orthorhombic ZrFe₆Ge₆ (Immm) by r2SCAN → largest sphere-integrated spin magnetic moment 2.52 Bohr magnetons, stabilization energy of the best altermagnetic state over the best competing magnetic state -165 meV per magnetic atom [experimental value: ZrFe6Ge6 (P6/mmm): ordered moment = 1.96 μB (for Fe, 2 K, powder neutron diffraction)]